Volume, by material and method

Mn4SnH2Si4B2O18 (P-1): calculated: r²SCAN+U 11 Å³/atom | experiment: 10.94 Å³/atom (diffraction)
L12 CrPt3: calculated: DFT-PBEsol 14.38 Å³/atom; DFT (LDA) 14.08 Å³/atom; DFT-PBE 14.99 Å³/atom | experiment: 14.52 Å³/atom (diffraction)
KLi3GeO4 (P-1): calculated: DFT-r2SCAN 11.37 Å³/atom | experiment: 11.56 Å³/atom (diffraction)
CH3EuO7S (P43): calculated: r²SCAN+rVV10 10.52 Å³/atom | experiment: 10.66 Å³/atom (296 K, diffraction)